Calculated properties

| formula | space group | lab value | theory | cell volume per atom [Å³/atom] |
|---|---|---|---|---|
| orthorhombic BaNb6O7 | Cmmm | - | r2SCAN | 13.1 |
| tetragonal As2O5 | - | As2O5 (P212121): volume 12.07 Å³/atom (diffraction) | r2SCAN+rVV10 | 12.1 |
| orthorhombic Ni4C | Pmma | - | r2SCAN | 10.1 |
| monoclinic NaV3O8 | P2_1/m | volume 14.65 Å³/atom (diffraction) | r2SCAN+rVV10 | 12.7 |
| MgNb2Ir2Zn3 | I-42d | - | r2SCAN | 15.1 |
| ThRu2Si | Cmcm | - | r2SCAN+rVV10 | 18.4 |
| rhombohedral Li2Zr3N4 | R-3m | - | r2SCAN | 11.0 |
| Al2WO6 | P-31m | - | r2SCAN | 9.3 |